- BaNiSe2O8 (#148): r2SCAN heat of formation -1.38 eV/atom
- Zr5Mn3 (#123): SCAN+rVV10 heat of formation 0.04 eV/atom
- Pb2Bi2S5 (#156), P3m1 chemical order, 21% hetero-pairs: rev-vdW-DF2 heat of formation -0.49 eV/atom
- ZrCd3 (#221): MACE-MPA-0 (machine-learned potential) heat of formation -0.12 eV/atom
- TiTa3Nb2Ru6 (#99): HSE06 heat of formation -0.54 eV/atom
- Y2Au2ZnHg2 (#2), P-1 chemical order, 25% hetero-pairs: r2SCAN heat of formation -0.60 eV/atom
- MnCo7 (Fm-3m): PBEsol heat of formation 0.07 eV/atom
- Sr2ZrPbO6 (C2/m): r2SCAN heat of formation -2.76 eV/atom
- NbC (#194): RPA@r2SCAN heat of formation -0.64 eV/atom [measured: NbC (Fm-3m): formation enthalpy = -141 kJ/mol, or -0.731 eV per atom]
- ScOs2Ge2 (#139): LDA heat of formation -0.25 eV/atom
- Hf2Mn6B (Fm-3m): vdW-DF2 heat of formation -0.07 eV/atom
- cubic antiperovskite Ca3SiO: vdW-DF-C09 heat of formation -1.72 eV/atom
- ordered CuGa0.5Al0.5S2 (#1): PBEsol (remark: doubtful: it relaxed to a cell whose proportions differ from the given one's by over 8%) heat of formation -0.68 eV/atom
- ordered ZnGa0.5In0.5 (#51): LDA (remark: doubtful: it includes the strain energy of another functional's geometry) heat of formation 0.08 eV/atom
- CaLaFe4Si4 (#123): MS-PBEl (remark: doubtful: it includes the strain energy of another functional's geometry) heat of formation -0.36 eV/atom
- Ge4SSeTe2 (Cmmm): PBEsol heat of formation -0.12 eV/atom
- V3SnGe5 (C2): r2SCAN heat of formation -0.04 eV/atom
- Zr2Ni3 (#64): HSE06 heat of formation -0.32 eV/atom
- Hf2CSe MAX phase: PBEsol heat of formation -1.28 eV/atom
- In3Sn5 (#47): LDA heat of formation 0.01 eV/atom
- Ca2GdIr (#63): PBEsol heat of formation -0.35 eV/atom
- FePt6Au (#139): MACE-MPA-0 (machine-learned potential) heat of formation -0.05 eV/atom
- UPdAs2 (#129): r2SCAN (remark: doubtful) heat of formation -0.81 eV/atom
- C4H7BrINO2 (#9): LAK (remark: doubtful: it includes the strain energy of another functional's geometry) heat of formation -0.43 eV/atom